Calculated properties

r²SCAN run on HgAl2O(BO3)2 [R32, rhombohedral] finished: bulk modulus K = 118 GPa
r²SCAN run on MgCoZn [Imma, orthorhombic] finished: bulk modulus K = 96 GPa
r2SCAN+rVV10 run on Ge5Se4S [C2/m, monoclinic] finished: bulk modulus K = 66 GPa
r2SCAN+rVV10 run on SrCd2As2 [P-3m1, trigonal] finished: bulk modulus K = 55 GPa
PBEsol run on PbZrO4 [P2/c, monoclinic] finished: bulk modulus K = 140 GPa
r2SCAN+U run on iron metagermanate clinopyroxene finished: bulk modulus K = 125 GPa [experiment: FeGeO3 (phase not stated): bulk modulus 90 GPa]
r²SCAN run on LaMn2P2 [I4/mmm] finished: bulk modulus K = 79 GPa
r²SCAN run on TlFe(BO3)2 [R-3, rhombohedral] finished: bulk modulus K = 164 GPa
r2SCAN+U run on BaMn3Ti18O38 [R-3] finished: bulk modulus K = 178 GPa
r2SCAN+rVV10 run on AgIn3P2Se2 [P-4m2] finished: bulk modulus K = 61 GPa
r²SCAN run on BaMgPF [P4/nmm, tetragonal] finished: bulk modulus K = 52 GPa
r2SCAN+U run on TlCo3O6 [C2/m, monoclinic] finished: bulk modulus K = 140 GPa
r²SCAN run on Gd3SbO3 [C2/m] finished: bulk modulus K = 101 GPa
r²SCAN run on ErHf2Sn [Cmcm, orthorhombic] finished: bulk modulus K = 87 GPa
r²SCAN run on monoclinic iron monogermanide finished: bulk modulus K = 110 GPa [experiment: FeGe (cubic B20, P213): bulk modulus 130 GPa (295 K, high-pressure synchrotron powder diffraction)]
r2SCAN+U run on BaCrF5 [P212121, orthorhombic] finished: bulk modulus K = 49 GPa
r2SCAN+U run on Mg5VO6 [C2/m, monoclinic] finished: bulk modulus K = 170 GPa
r²SCAN run on Ti3VMo [P21/m, monoclinic] finished: bulk modulus K = 128 GPa
r²SCAN run on V4AlSn [Cmmm, orthorhombic] finished: bulk modulus K = 111 GPa
r²SCAN run on SrGd2O4 [Pnma] finished: bulk modulus K = 107 GPa
r²SCAN run on RuRh [P-6m2, hexagonal] finished: bulk modulus K = 313 GPa
r²SCAN run on CuInSiS4 [I-4, tetragonal] finished: bulk modulus K = 47 GPa
r²SCAN run on Zr4Al3C6 [P63/mmc] finished: bulk modulus K = 209 GPa
r2SCAN+rVV10 run on PdInSb [P42/mmc, tetragonal] finished: bulk modulus K = 93 GPa